Calculated properties

Compound; Space group; expt.; Method; V/N [Å3/atom]
C16H15BrN2O2; P21; -; r2SCAN+rVV10; 9.4
BaPdInSn2; I4mm; -; DFT-r2SCAN; 27.3
CsCe2Cl6; P-31m; -; r2SCAN+U; 40.4
BiLaPd4; F-43m; -; DFT-r2SCAN; 19.5
Ac5S12U2; C2/m; -; r2SCAN+rVV10; 29.6
InMgSr6; I4/mmm; -; DFT-r2SCAN; 45.4
Mo4VW8; R-3m; -; DFT-r2SCAN; 15.6
In4Mn5Pd10Sb; R-3m; -; DFT-r2SCAN; 16.3
AsCuSc2; P21/m; -; DFT-r2SCAN; 18.3
Y2Rh; C2/m; -; DFT-r2SCAN; 25.6
C22H34N2Ni2O20; P-1; -; r2SCAN+rVV10; 8.6
HfMnNaS3; P21/m; -; DFT-r2SCAN; 20.8
BaMn4Sb12; Im-3; -; r2SCAN+rVV10; 26.0
Ho3Li4TbTe8; R-3m; -; r2SCAN+rVV10; 28.1
Br6CrNa2Tl; R3; -; r2SCAN+U+rVV10; 29.6
LaN4Zr3; P63/mmc; -; DFT-r2SCAN; 13.3
Pd8Ru; I4/mmm; -; DFT-r2SCAN; 15.0
K2Ni3S4; Fddd; volume 20.80 Å³/atom (diffraction); DFT-r2SCAN; 20.9
Al2IrV; P4/mmm; -; DFT-r2SCAN; 14.2
Ni2RhTa2; P4/mbm; -; DFT-r2SCAN; 14.0
FrLi3Po2; C2/m; -; r2SCAN+rVV10; 32.5
Tl2PmSmSe4; P2/m; -; r2SCAN+rVV10; 29.8
LiN2V; Pna21; -; DFT-r2SCAN; 11.2
Ba2PdNpS6; C2/m; -; r2SCAN+rVV10; 24.5